First-principles data

## Li2GeWO6 (P4/m)
WC results
remark: doubtful
hole eff. mass (directional harmonic avg.): 2.038 mₑ

## Ni3Pt2Mn (P4/mmm)
WC results
magnetic moment per atom: 1.00 μB per atom

## L10 FePd (P4/mmm), at 1.5 GPa
AM05 results
magnetic moment per atom: 1.61 μB per atom
observed: Fe0.5Pd0.5 (alloy, Fm-3m) at ambient pressure: saturation moment per atom = 1.604 μB

## wurtzite aluminium antimonide, initial space group Cmc21
r2SCAN meta-GGA results
ΔE relative to the B1 phase: -290.7 meV atom⁻¹

## CuAu-ordered AlGaN2 (P-4m2), +1% biaxial strain in the (001) plane
DFT-LDA results
computed E_g: 2.93 eV

## Co3Ni3Sn4S4 (Cm), (001)-plane biaxial strain: +0.8%
DFT (PBEsol) results
unit-cell edge length a: 9.290 Å
lattice constant b: 5.366 Å
lattice parameter c: 9.229 Å
volumetric mass density: 7.344 g cm⁻³
mean NN distance: 2.289 Å
d_min(Ni–first shell): 2.149 Å

## Sc3InAl2N6 (P4mm)
PET-MAD-S 1.6 (machine-learned potential) results
min. optical phonon freq. at Γ (imag. as negative): -120.7 cm⁻¹

## BaHg (Pm-3m), on the lattice of SrHg
r2SCAN meta-GGA results
density of states within about 0.2 eV of the Fermi energy: 0.638 states/eV per atom
average electron speed at the Fermi level: 7.470 10⁵ m/s

## antifluorite K2ReCl6 (Fm-3m)
PET-OMat-S (machine-learned potential) results
remark: not the ground state
aggregate compressional wave velocity V_P: 2.452 km s⁻¹
transverse elastic wave velocity in the polycrystal: 1.322 km s⁻¹
Debye temperature from elastic constants: 144.1 K

## wurtzite magnesium telluride, (0001)-plane biaxial strain: +1%
DFT (PBE) results
average volume per atom: 34.9 Å³/atom
observed: unstrained MgTe (P63mc): volume = 32.42 Å³/atom (diffraction)

## cubic perovskite lanthanum aluminium oxide, (001)-plane biaxial strain: -0.8%
DFT-LDA results
remark: doubtful
hole eff. mass (directional harmonic avg.): 0.885 mₑ

## Pd2InSb (P2_1), at 4 GPa
DFT (PBE) results
unit-cell edge length a: 5.277 Å
lattice constant b: 5.347 Å
lattice parameter c: 5.270 Å
volumetric mass density: 10.04 g cm⁻³
mean NN distance: 2.782 Å
Pd-site bond distance averaged over the first neighbor shell: 2.981 Å

## Hf2ZrTiO8 (I-42m)
HSEsol results
computed E_g: 5.03 eV

## Ru2Ni2CuAl5 (P2/m), +2.4% uniaxial strain along [001]
PET-OMat-S (machine-learned potential) results
E(ε) − E(0): 3.904 meV atom⁻¹
uniaxial normal stress (compression negative): 4.017 GPa

## ZrTiN2 (P-6m2)
DFT (PBEsol) results
remark: doubtful
average electron speed at the Fermi level: 4.300 10⁵ m/s

## In6GaAlN8 (P3m1), -1.5% uniaxial strain along [0001]
HSE06@PBE results
computed min. direct gap: 1.377 eV

## Co3NiTi2 (Amm2), in the Co3NiIn2 lattice
TPSS results
magnetic moment per atom: 0.39 μB per atom

## MgZn3Sn2Si2N8 (C2), uniaxially strained by +1.2% along [100]
DFT (PBE) results
first-shell Sn bond distance (max.): 2.087 Å
⟨ε_⊥⟩: -0.340 %

## ScGaInAlO6 (Cm), +1.6% uniaxial strain along [010], other dimensions held
DFT (PBEsol) results
E(ε) − E(0): 2.573 meV atom⁻¹
uniaxial normal stress (compression negative): 4.729 GPa

## MoGeSi (I4mm), -1.2% biaxial strain in the (110) plane
DFT-LDA results
remark: doubtful
density of states within about 0.2 eV of the Fermi energy: 0.114 states/eV per atom

## zinc blende ZnTe, (001)-plane biaxial strain: +1.5%
SCAN results
average volume per atom: 28.3 Å³/atom
observed: unstrained ZnTe (F-43m): volume = 28.22 Å³/atom (diffraction)

## Ru5GeSi4 (R-3m)
SevenNet-l3i5 (machine-learned potential) results
bulk modulus K: 264 GPa

## Al4ZrC4 (P-3m1), applied [11-20]–[0001] shear of +4.5%
DFT (PBE) results
density of states within about 0.4 eV of the Fermi energy: 0.120 states/eV per atom
E(ε) − E(0): 8.529 meV atom⁻¹
shear stress: 5.121 GPa

## Mg3SSe2 (I-4m2)
revPBE+D3(BJ) results
bulk modulus K: 52 GPa